- Li₁₃Sn₅ [P3̄m1], at 6 GPa: r2SCAN+D3(BJ)-ATM volume 15.2 Å^3/atom [experiment: Li13Sn5 (P-3m1) at ambient pressure: volume 18.20 Å³/atom (diffraction)]
- Au2SnCO [Amm2]: DFT (PBEsol) volume 15.8 Å^3/atom
- TaNbCN [P3m1]: PET-OMat-S (machine-learned potential) bulk modulus B 215 GPa
- HfTiS₂Se₂, two-dimensional (2D) nanosheet, +1.5% uniaxial strain along the shortest lattice vector, other dimensions fixed: DFT (PBE) strain energy 2.007 meV atom⁻¹, uniaxial stress (tension positive) 1.114 N/m
- Sn₃PtS₈ [R3̄m]: DFT (PBE) volume 23.7 Å^3/atom
- Nb₅Se₄ [I4/m]: GFN1-xTB (tight binding) volume 18.0 Å^3/atom
- SiGe5C2 [P3m1]: GFN1-xTB (tight binding) volume 18.2 Å^3/atom
- ScInS₃, two-dimensional (2D) nanosheet: HSE06 hybrid DFT (remark: doubtful) ionisation energy 5.89 eV
- ilmenite-type MgSnO₃ [R3̄], (0001)-plane biaxial strain: -1.5%, cell clamped out of plane: DFT (PBEsol) average nearest-neighbour interatomic distance 2.025 Å, min. O–1NN distance 2.023 Å, maximum first-shell O–neighbour separation r_max 2.158 Å
- Cu₂InAlO₄ [P3̄m1]: GW (G₀W₀@PBE) calculated minimum direct band gap 2.650 eV
- 2H-SiC: PBE0@PBE calculated band gap 3.86 eV [experiment: band gap 3.2 eV (2H)]
- GeSi₅N₈ [Pm], (001) in-plane biaxial strain of -2%: GFN1-xTB (tight binding) volume 11.3 Å^3/atom